Calculated properties

Compound, Space group, System, measured, Method, Remark, Result
half-Heusler TiRhSb, -, -, -, DFT-r2SCAN, -, incompressibility 155 GPa
InGa4Al3N8, R3m, -, -, PET-OMat-S (machine-learned potential), -, C44 88.02 GPa; Poisson's ratio (Hill) 0.245; HV (empirical estimate) 15.41 GPa; polycrystalline P-wave velocity 7.663 km/s; aggregate shear-wave velocity VS 4.453 km/s; Debye temperature derived from elastic moduli 645.5 K
LaPdZnGe₂, I4̄m2, -1% biaxial strain in the (110) plane, -, DFT-PBEsol, -, lowest zone-center optical phonon frequency (negative if imaginary) 35.64 cm-1
ordered Ti₂Mo₀.₅W₀.₅Al₃, C2/m, -, -, DFT-HSE06, -, density of states within about 0.4 eV of the Fermi energy 0.482 states/eV per atom; G_Hill 70.13 GPa; Hill Young's modulus EH 180.9 GPa; Poisson's ratio (Hill) 0.290; polycrystalline P-wave velocity 6.482 km/s; aggregate shear-wave velocity VS 3.528 km/s
ilmenite MgTiO₃, -, -2.4% uniaxial strain along [1-100], "unstrained MgTiO3 (R-3): highest zone-centre phonon 714 cm⁻¹ (powder, 293 K, Raman spectroscopy)", DFT-PBEsol, without LO-TO splitting, ω_max(Γ) 712 cm-1
CdZn6Se7, R3m, -, -, Stillinger-Weber (force field), -, lowest zone-center optical phonon frequency (negative if imaginary) 29.32 cm-1
TaAgPtPd, I4̄m2, on the lattice of TaRhPtPd, -, DFT-r2SCAN, -, electrical resistivity at 300 K 59.7 uOhm cm
GeIn₄STe₆, P3̄m1, -, -, r2SCAN+rVV10, -, density of states within about 0.4 eV of the Fermi energy 0.246 states/eV per atom
yuanjiangite (AuSn), -, -, volume 22.35 Å³/atom (diffraction), vdW-DF2, -, volume 27.5 Å³/atom
LiCaRuGa₃, R3m, -0.75% biaxial strain in the (0001) plane, -, PET-OMAD-S (machine-learned potential), -, lowest zone-center optical phonon frequency (negative if imaginary) 101.9 cm-1
SiS₂, P4₂/nmc, on the lattice of GeS2, -, DD-RSH-CAM, -, calculated direct band gap 3.441 eV
Sn2Ge4Si3C3, Cm, -, -, DFT-PBEsol, -, enthalpy of formation 0.59 eV atom⁻¹
Ba₄Pt₂ZnCuSb₄, Imm2, -3% uniaxial strain along [001], -, DFT-r2SCAN, -, lowest zone-center optical phonon frequency (negative if imaginary) 46.68 cm-1
ErPdBi, F4̄3m, -, -, PBEsol+SOC, -, maximum atom-resolved spin moment 2.421 μ_B; largest orbital moment magnitude on any atom 3.359 μ_B
MgTa₂C, P6₃/mmc, -, -, DFT-PBEsol, -, volume 15.4 Å³/atom
CuAgSiSe3, P21, -, -, PET-OMat-S (machine-learned potential), -, enthalpy of formation -0.27 eV atom⁻¹